Calculated properties

formula & space group & system & observed & method & computed widest band gap in the vicinity of the Fermi level [eV] & computed energy of the lowest unoccupied state relative to the highest occupied state [eV] & total spin magnetic moment of the cell [μ_B] & highest spin magnetic moment among all atomic sites [μ_B] \\
\hline
InGaZnO$_{4}$ & R3m & Se substituting for Ga, sublattice concentration 1/4 & undoped InGaZnO4 (R-3m): band gap 3.27 eV (powder, optical gap) & HSE06 & 1.703 & 1.703 & 1 & 0.454 \\